Simulation summary

InAlPAs (R3m), (11-20) surface, 10.3 Å film by GGA-PBE -> calculated band gap 0.9 eV
AlGa4AsP2Sb2 (Cm) by revPBE+D3(BJ) -> calculated band gap 0.4 eV
ordered Mg0.5Zn0.5Te (P3m1), (11-20)-oriented surface, 6.6 Å film by GGA-PBEsol -> calculated band gap 2.2 eV
M'-type TaYO4 by HSE06@PBE -> calculated band gap 5.9 eV; vs observed: optical gap 5.1 eV (at an unstated temperature, from absorption and luminescence, on a powder)
ordered Cd0.5Zn0.5Se (P3m1), (11-20)-oriented surface, 6.2 Å film by HSE06@PBE -> calculated band gap 2.8 eV; vs observed: bulk Cd0.5Zn0.5Se (alloy, F-43m): band gap 2.1 eV (experimental value quoted from Adachi's 2009 compilation)
GaSb by BLYP -> calculated band gap 0.0 eV; vs observed: band gap 0.72 eV (sphalerite)
trigonal Te, (0001)-oriented surface, 9.9 Å film by r2SCAN+rVV10 -> calculated band gap 0.0 eV; vs observed: bulk Te (hexagonal, P3121): band gap 0.32 eV (electrical conductivity)
SnSiO4 (Cmmm) by PW91 -> calculated band gap 2.0 eV
NiIrGeSi (Pmc2_1), (010)-oriented surface, 17.8 Å film by rev-vdW-DF2 -> calculated band gap 0.0 eV
B2PSb (P3m1), (11-20)-oriented surface, 3.5 Å film by HSE03 -> calculated band gap 1.3 eV
ordered HgS0.25Te0.75 (Fmm2) by PBE+D3(BJ) -> calculated band gap 0.0 eV
ordered W0.5Mo0.5Te2 (Cm), two-dimensional structure, 1 layer by GLLB-SC -> calculated band gap 1.7 eV